Ga$_2$Al$_3$BAs$_6$ in Cm, #8 (+2.4% isotropic strain within the (010) plane) was studied in DFT-r2SCAN, where its theoretical lowest direct band-gap energy E$_{dir}$ equals 0.698 eV.

ordered Hg$_{0.4}$Zn$_{0.6}$S in R3m, #160 (-2% axial strain in the [1$\bar{1}$00] direction) was studied in DFT-HSE06, where its theoretical lowest direct band-gap energy E$_{dir}$ equals 1.561 eV, its strain energy equals 1.913 meV atom⁻¹ and its longitudinal stress in uniaxial tension (+) or compression (−) equals -1.321 GPa.

Within HSE03, ordered Sc$_2$Te$_{0.5}$Se$_{2.5}$ in C2, #5 is found to have a theoretical lowest direct band-gap energy E$_{dir}$ of 1.550 eV and a median photon energy of the optical transitions of 3.968 eV.

In the lab, Ba2In2O5 (Ima2) shows an optical gap of 2.94 eV (at an unstated temperature, by diffuse reflectance spectroscopy, on a polycrystal). barium indate (Ba$_2$In$_2$O$_5$) in C2/m, #12 was studied in DFT-HSE06, where its theoretical lowest direct band-gap energy E$_{dir}$ equals 3.249 eV and its median photon energy of the optical transitions equals 9.524 eV.